First-principles data

Calculations on LuGa3O6 in Cm with DFT (PBE) yield a mean electron mass of 0.29 electron masses.

With DFT-LDA, we obtain for ZnGeN2 (zinc germanium nitride) in R3m an energy of formation of -0.34 eV per atom.

With HSE06@PBE, we obtain for hexagonal perovskite cesium magnesium trichloride (-3.6% (0001) biaxial strain, out-of-plane dimension fixed) a computed smallest direct gap of 6.679 eV. Experiment gives unstrained CsMgCl3 (P63/mmc) a band gap of 8.5 eV.

With HSE06 hybrid DFT, we obtain for a sheet of In2Te3 an ionization potential of 5.22 eV.